First-principles data

## rhombohedral RbNa$_{2}$P in R$\bar{3}$m
r2SCAN meta-GGA results
E$_{form}$: -0.4 eV atom⁻¹

## AgSb3S6 in C2/m
DFT-LDA results
mean atomic volume: 21 Å^3/atom

## α-Sr2VO4 in I4/mmm, +2.4% biaxial strain in the (100) plane, other dimensions held
MACE-MPA-0 (machine-learned potential) results
lowest zone-center optical phonon frequency (negative if imaginary): 60.28 cm⁻¹

## tetragonal ordered Hg$_{0.2}$Mg$_{0.8}$S in I$\bar{4}$m2
SCAN+rVV10 results
electron effective mass m*: 0.31 m_e

## trigonal AgSnGaF$_{6}$ in P312
r2SCAN meta-GGA results
a-axis length: 5.696 Å
cell length c: 4.835 Å
ρ: 5.015 g/cc
mean nearest-neighbour distance: 2.019 Å
shortest Ga–neighbor distance in the first coordination shell: 1.906 Å
distance from gallium to the furthest atom in its first coordination sphere: 1.906 Å

## Sr6ZrO8 in Fm-3m, +1.5% uniaxial strain along [111]
r2SCAN meta-GGA results
mean atomic volume: 18 Å^3/atom

## monoclinic N in C2/c, at 6 GPa
HISS results
computed minimum direct band gap: 10.07 eV
measured: N2 (Pa-3): optical gap 8.5 eV (film, 6 K, VUV absorption)

## MgCu2SiS2Se2 in C2
r2SCAN+D3(BJ) results
reciprocal of the direction-averaged inverse hole effective mass: 0.606 m_e